Computed values

According to r2SCAN, TaRhSb (space group No. 216) has an average volume per atom of 19.6 Å3/atom.

At the rev-vdW-DF2 level, KTl2AuO2 (space group Pnnm) shows an average volume per atom of 23.3 Å3/atom.

According to r2SCAN+U, RbCoFeF7 (space group Pc) has an average volume per atom of 14.2 Å3/atom.

At the PBE level, defect chalcopyrite cadmium thioaluminate (space group No. 82) shows an average volume per atom of 23.3 Å3/atom. Experimentally, CdAl2S4 (I-4) has a volume of 22.82 Å³/atom (diffraction).

At the r2SCAN level, B5SeS4 (space group C2/m) shows an average volume per atom of 15.5 Å3/atom.

According to r2SCAN+rVV10, SrMgP<sub>2</sub>Se<sub>6</sub> (space group No. 4) has an average volume per atom of 24.9 Å3/atom.

At the PBE level, Cs<sub>2</sub>CaTe<sub>2</sub> (space group No. 36) shows an average volume per atom of 50.9 Å3/atom.

At the r2SCAN+U level, Co<sub>3</sub>Fe<sub>2</sub>F<sub>15</sub> (space group No. 2) shows an average volume per atom of 13.8 Å3/atom.

According to r2SCAN, CaPrAlO<sub>4</sub> (space group No. 107) has an average volume per atom of 11.9 Å3/atom.

According to HSE06, CdZn<sub>3</sub>Te<sub>4</sub> (space group No. 215) has an average volume per atom of 30.5 Å3/atom.

At the r2SCAN+U level, SrCr<sub>4</sub>O<sub>6</sub> (space group No. 11) shows an average volume per atom of 12.2 Å3/atom.

According to r2SCAN+rVV10, RaHfBr<sub>6</sub> (space group No. 148) has an average volume per atom of 31.3 Å3/atom.

According to r2SCAN+D4, BiSbTeSe<sub>2</sub> (space group No. 160) has an average volume per atom of 30.2 Å3/atom.

At the r2SCAN level, CaNiIn<sub>3</sub> (space group No. 62) shows an average volume per atom of 22.2 Å3/atom.

At the r2SCAN+U+rVV10 level, MoO<sub>3</sub>·2H<sub>2</sub>O (space group No. 1) shows an average volume per atom of 10.7 Å3/atom.

According to r2SCAN+rVV10, Li<sub>2</sub>SeBr<sub>6</sub> (space group No. 148) has an average volume per atom of 25.7 Å3/atom.

At the r2SCAN level, LiRhSe<sub>2</sub> (space group No. 160) shows an average volume per atom of 19.8 Å3/atom.

At the r2SCANh level, Lu3TaO7 (space group P21/c) shows an average volume per atom of 12.7 Å3/atom.

According to r2SCAN+U, nickel trifluoride (NiF<sub>3</sub>) (space group No. 148) has an average volume per atom of 10.7 Å3/atom.

According to r2SCAN, Ca<sub>12</sub>Ni<sub>2</sub>Zn<sub>3</sub> (space group No. 139) has an average volume per atom of 30.3 Å3/atom.

At the r2SCAN level, Ag<sub>2</sub>Ba<sub>3</sub>O<sub>6</sub> (space group No. 139) shows an average volume per atom of 16.8 Å3/atom.

At the r2SCAN level, ZrNbN3 (space group R3c) shows an average volume per atom of 12.2 Å3/atom.

At the r2SCAN level, Ca2Ni3Ge2Si2 (space group Cmcm) (no spin) shows an average volume per atom of 16.6 Å3/atom.

At the PBE level, Hf2GeN2S2 (space group R-3m) shows an average volume per atom of 15.9 Å3/atom.